Simulation summary

TiZnIn₂ [#123], copper-on-zinc substitution (CuZn), 1 of 8 replaced
functional: r2SCAN
unit cell dimension a: 4.239 Å
lattice constant c: 4.106 Å
⟨d_NN⟩ (dopant site, 12-fold coordination): 2.946 Å
relative change in volume per atom: -0.542 %

W₃ReSSe₇ [#6], nitrogen-on-selenium substitution (NSe) (site 5 of 7), 7.14% N substitution
functional: r2SCAN+rVV10
unit cell dimension a: 5.629 Å
unit-cell parameter b: 3.272 Å
lattice constant c: 12.99 Å
⟨d_NN⟩ (dopant site, 3-fold coordination): 2.015 Å
relative change in volume per atom: -2.074 %

CuC3NH4I, sheet
functional: r2SCAN
unit cell dimension a: 4.253 Å
unit-cell parameter b: 8.990 Å
out-of-plane distance between the outermost atoms: 5.438 Å

SrIn₅ [#216], silver-on-indium substitution (AgIn) (6-fold site), 1 of 20 replaced
functional: r2SCAN
unit cell dimension a: 8.788 Å
⟨d_NN⟩ (dopant site, 6-fold coordination): 2.955 Å
relative change in volume per atom: -1.163 %

Hf3Zr2CN4 [R3m]
functional: r2SCAN
unit cell dimension a: 3.236 Å
lattice constant c: 39.60 Å

ordered Ag₃Ga₀.₅Al₀.₅ [#123]
functional: r2SCAN
unit cell dimension a: 4.063 Å
lattice constant c: 8.131 Å

Mg₄YCu [#65], manganese-on-magnesium substitution (MnMg) (site 6 of 6), 1 of 32 replaced
functional: r2SCAN
unit cell dimension a: 13.40 Å
unit-cell parameter b: 20.06 Å
lattice constant c: 3.908 Å
⟨d_NN⟩ (dopant site, 12-fold coordination): 3.152 Å
relative change in volume per atom: -0.614 %

Ga₃Al₃P₄Sb₂ [#8], indium-on-aluminum substitution (InAl) (site 1 of 3), 1 of 9 replaced
functional: r2SCAN
unit cell dimension a: 13.38 Å
unit-cell parameter b: 4.036 Å
lattice constant c: 11.43 Å
⟨d_NN⟩ (dopant site, 4-fold coordination): 2.602 Å
relative change in volume per atom: 1.201 %

Sr3BiO6 [R-3], Fe substituting for Bi, 1 in 4
functional: r2SCAN
unit cell dimension a: 6.061 Å
lattice constant c: 14.89 Å
⟨d_NN⟩ (dopant site, 6-fold coordination): 1.829 Å
relative change in volume per atom: -3.914 %

Sr₃SiO [#74], germanium-on-silicon substitution (GeSi), 1 of 8 replaced
functional: r2SCAN
unit cell dimension a: 7.109 Å
unit-cell parameter b: 10.08 Å
lattice constant c: 7.150 Å
⟨d_NN⟩ (dopant site, 12-fold coordination): 3.577 Å
relative change in volume per atom: 0.075 %

ZrTa₂Pt₂Se₁₀ [#156], bismuth-on-platinum substitution (BiPt) (site 2 of 2), 1 of 6 replaced
functional: r2SCAN+D3(BJ)
unit cell dimension a: 3.650 Å
lattice constant c: 30.19 Å
⟨d_NN⟩ (dopant site, 6-fold coordination): 2.776 Å
relative change in volume per atom: 2.281 %

ordered In₀.₂Ga₀.₈P₀.₆As₀.₄ [#119]
functional: r2SCAN
unit cell dimension a: 3.966 Å
lattice constant c: 28.29 Å

Sc6AlN7 [I4/mmm], Zr substituting for Sc (site 1 of 3), 8.33% Zr
functional: r2SCAN
unit cell dimension a: 3.156 Å
lattice constant c: 31.08 Å
⟨d_NN⟩ (dopant site, 6-fold coordination): 2.215 Å
relative change in volume per atom: 0.449 %

SrFe₂OSe₂ [#59], barium-on-strontium substitution (BaSr), 1 of 4 replaced
functional: r2SCAN
remark: not the ground state
unit cell dimension a: 3.958 Å
unit-cell parameter b: 9.592 Å
lattice constant c: 6.713 Å
⟨d_NN⟩ (dopant site, 2-fold coordination): 2.653 Å
relative change in volume per atom: 2.342 %

ordered GeSb₂Se₀.₅Te₃.₅ [#8], titanium-on-antimony substitution (TiSb) (site 1 of 4), 1 of 12 replaced
functional: r2SCAN+rVV10
unit cell dimension a: 7.265 Å
unit-cell parameter b: 4.195 Å
lattice constant c: 27.89 Å
⟨d_NN⟩ (dopant site, 6-fold coordination): 2.867 Å
relative change in volume per atom: -0.764 %

BiVO₄ (BVO) [#52], hafnium-on-vanadium substitution (Hf_V), 1 of 8 replaced
functional: r2SCAN
unit cell dimension a: 5.737 Å
unit-cell parameter b: 11.17 Å
lattice constant c: 4.913 Å
⟨d_NN⟩ (dopant site, 4-fold coordination): 2.015 Å
relative change in volume per atom: 1.106 %

Zr₂Sn₃S₁₀ [#164]
functional: r2SCAN+D3(BJ)
unit cell dimension a: 3.664 Å
lattice constant c: 29.51 Å

TlGeSbBr₆ [#149]
functional: HSE06
unit cell dimension a: 7.241 Å
lattice constant c: 7.429 Å
crystal density: 4.323 g/cm^3
average nearest-neighbor distance: 2.879 Å
separation of the closest pair of atoms: 2.816 Å

Zr₆C₂O [#58]
functional: r2SCAN
unit cell dimension a: 5.334 Å
unit-cell parameter b: 5.691 Å
lattice constant c: 9.921 Å
crystal density: 6.478 g/cm^3
average nearest-neighbor distance: 2.289 Å
separation of the closest pair of atoms: 2.267 Å

ordered Mg₀.₄Cd₀.₄Zn₀.₂Te [#8], selenium-on-tellurium substitution (SeTe) (site 1 of 5), 1 of 15 replaced
functional: r2SCAN
unit cell dimension a: 7.836 Å
unit-cell parameter b: 4.524 Å
lattice constant c: 18.68 Å
⟨d_NN⟩ (dopant site, 4-fold coordination): 2.626 Å
relative change in volume per atom: -1.536 %

orthorhombic CaVO₃ [#62], scandium-on-calcium substitution (Sc_Ca), 1 of 8 replaced
functional: r2SCAN
unit cell dimension a: 5.381 Å
unit-cell parameter b: 7.494 Å
lattice constant c: 5.272 Å
⟨d_NN⟩ (dopant site, 8-fold coordination): 2.329 Å
relative change in volume per atom: 0.591 %

ordered Zr₃NiSi₂.₅Ge₀.₅ [#1], middle dopant–dopant configuration
functional: r2SCAN
unit cell dimension a: 5.303 Å
unit-cell parameter b: 7.615 Å
lattice constant c: 12.37 Å
shortest Ge···Ge pair distance d_min: 3.774 Å

ordered ZnSe₀.₁₂₅Te₀.₈₇₅ [#25], aluminum-on-zinc substitution (AlZn) (site 5 of 6), 1 of 16 replaced
functional: r2SCAN
unit cell dimension a: 4.321 Å
unit-cell parameter b: 8.611 Å
lattice constant c: 12.12 Å
⟨d_NN⟩ (dopant site, 4-fold coordination): 2.652 Å
relative change in volume per atom: 1.319 %

MnCr₂GeTe₆ [#146]
functional: PBEsol
unit cell dimension a: 6.891 Å
lattice constant c: 18.21 Å

Rb2LiLuCl6 [Fm-3m]
functional: r2SCAN
unit cell dimension a: 10.25 Å
measured: a = 10.269 Å (elpasolite (cubic K2NaAlF6 type), powder X-ray diffraction)

Ti3Nb2Ru5 [P2/m]
functional: r2SCAN
unit cell dimension a: 6.928 Å
unit-cell parameter b: 3.096 Å
lattice constant c: 6.967 Å
crystal density: 9.277 g/cm^3
average nearest-neighbor distance: 2.667 Å
β (conventional cell): 90.39 degrees

B1 lead(II) sulfide
functional: r2SCAN
unit cell dimension a: 5.973 Å
measured: a = 5.94 Å (300 K)

LaMn6Sn4Ge2 [P6/mmm]
functional: PBEsol
unit cell dimension a: 5.320 Å
lattice constant c: 8.663 Å
crystal density: 8.514 g/cm^3
average nearest-neighbor distance: 2.649 Å
separation of the closest pair of atoms: 2.549 Å

BaCaAsF [P4/nmm]
functional: HSE06
unit cell dimension a: 4.746 Å
lattice constant c: 9.577 Å
crystal density: 4.178 g/cm^3
average nearest-neighbor distance: 2.804 Å
separation of the closest pair of atoms: 2.688 Å

YMn8Fe4 [Immm], Cr substituting for Mn (14-fold site), 1 in 16
functional: PBEsol
remark: doubtful
unit cell dimension a: 4.609 Å
unit-cell parameter b: 8.119 Å
lattice constant c: 8.109 Å
average distance from the impurity site to its closest neighbour: 2.176 Å
relative change in volume per atom: -0.230 %

SrGa₂B₂O₇ [#63]
functional: HSE06
unit cell dimension a: 11.75 Å
unit-cell parameter b: 8.361 Å
lattice constant c: 5.744 Å
measured: a = 11.726, b = 8.374, c = 5.706 Å (single crystal, single-crystal X-ray diffraction, on the paper's own axes)

Sr₂Pd₃GaGe₄ [#21], calcium-on-strontium substitution (CaSr), 1 of 6 replaced
functional: PBEsol
unit cell dimension a: 6.041 Å
unit-cell parameter b: 6.052 Å
lattice constant c: 10.58 Å
⟨d_NN⟩ (dopant site, 16-fold coordination): 3.318 Å
relative change in volume per atom: -0.761 %